Compound & Space group & Method & Remark & Result & lab value \\
\hline
interface between Pd and Si(111) & - & r2SCAN & - & interface energy -4.49 J/m² & - \\
Fm$\bar{3}$m MgO(100) with a Fm$\bar{3}$m HoTe(100) overlayer & - & r2SCAN+rVV10 & this method failed a lab check: work of separation & work of separation 0.344 J/m² & - \\
Re3Ti on amorphous ZrO2 & - & r2SCAN & a learned potential made the glass; this method failed a lab check: effective work function on HfO₂ & effective work function 4.03 eV & - \\
ZnGa2GeP4 & P-42m & r2SCAN & - & bulk modulus 86 GPa & - \\
F$\bar{4}$3m AlSb(110) with a Fm$\bar{3}$m CaF$_2$(110) overlayer & - & r2SCAN+rVV10 & - & work of separation 0.573 J/m²; shortest distance across 1.76 Å; interface dipole -2.00 eV & - \\
anatase titanium dioxide & I4$_1$/amd & r2SCAN & - & volume 11.4 Å³/atom & volume 11.37 Å³/atom (298 K, diffraction) \\
Fd$\bar{3}$m La$_2$Hf$_2$O$_7$(110)/P2$_1$/c Ba$_2$TiO$_4$(10$\bar{1}$) heterojunction & - & r2SCAN+rVV10 with HSE06 band edges & - & valence offset (film less substrate) 0.199 eV; conduction offset (film less substrate) 0.339 eV & - \\
P6$_3$/mmc Ti$_2$InN(10$\bar{1}$0) with a P4$_2$/mnm RuO$_2$(100) overlayer, coincidence cell 2 & - & r2SCAN+rVV10 & - & work of separation 2.95 J/m²; shortest distance across 1.82 Å; contact potential 1.88 eV & - \\
Fm$\bar{3}$m TmN(100) with a R$\bar{3}$c Al$_2$O$_3$(0001) overlayer & - & r2SCAN+rVV10 & - & work of separation 1.95 J/m²; shortest distance across 1.86 Å; interface dipole -0.766 eV & - \\
Fm$\bar{3}$m CdF$_2$(110) with a P6$_3$/mmc Ti$_3$AlC$_2$(0001) overlayer & - & r2SCAN+rVV10 & - & shortest distance across 1.98 Å; interface dipole 1.03 eV & - \\
Fm$\bar{3}$m Li$_2$Te(110) with a Pa$\bar{3}$ CuS$_2$(110) overlayer, coincidence cell 2 & - & r2SCAN+rVV10 & this method failed a lab check: work of separation & work of separation 0.499 J/m² & - \\
interface between TaB$_2$ and InAs(110) & - & r2SCAN with HSE06 band edges & this method failed a lab check: a barrier's change between two contacts on one III–V crystal; this method failed a lab check: a barrier's change between two nitrides or other such compounds on Si or Ge & electron barrier -0.587 eV; hole barrier 0.837 eV & - \\
C2/m BaBiO$_3$(111) with a Fm$\bar{3}$m BaF$_2$(110) overlayer & - & r2SCAN+rVV10 & - & work of separation 0.694 J/m²; shortest distance across 2.54 Å; interface dipole -1.89 eV & - \\
R$\bar{3}$c InF$_3$(10$\bar{1}$4) with a P6$_3$/mmc Tc(10$\bar{1}$1) overlayer & - & r2SCAN+rVV10 & - & shortest distance across 2.02 Å; interface dipole -1.96 eV & - \\
Cr(110) deposited on ZrSiO$_4$(101) & - & r2SCAN+rVV10 & this method failed a lab check: a work of adhesion's change between two substrates & work of separation 1.47 J/m²; work of adhesion (at most twice the metal's surface energy) 1.47 J/m²; contact angle 122 degrees & - \\
R$\bar{3}$m NaErS$_2$(10$\bar{1}$4) with a F$\bar{4}$3m GaP(110) overlayer & - & r2SCAN+rVV10 & - & work of separation 0.684 J/m²; shortest distance across 2.46 Å; interface dipole 1.29 eV & - \\